First-principles data

[SCAN0] Sc3YAl2N6 (space group P-3m1): theoretical band gap = 2.09 eV
[AM05] BaAgZn2Ga (space group Imm2): theoretical band gap = 0.00 eV
[DFT-HSE06] Ga2SnS (space group I-42d): theoretical band gap = 0.76 eV
[HSE06+D3(BJ)] TiSTe (space group P-6m2), external pressure of 4.5 GPa: theoretical band gap = 0.00 eV
[LC-ωPBE] Sb2GeO5 (space group Cmc2_1): theoretical band gap = 8.74 eV
[DFT-HSE06] Mg3ZnO4 (space group Cmmm), +2% biaxial (001) strain at constant perpendicular cell length: theoretical band gap = 4.90 eV
[rVV10] CdPSeTe2 (space group C2/m): theoretical band gap = 0.46 eV
[vdW-DF-cx] hexagonal La2O3 (space group P-3m1), under uniaxial strain of +1% in the [1-100] direction: theoretical band gap = 3.79 eV [lab value: unstrained La2O3 (P-3m1): band gap 5.4 eV (single crystal, optical absorption edge)]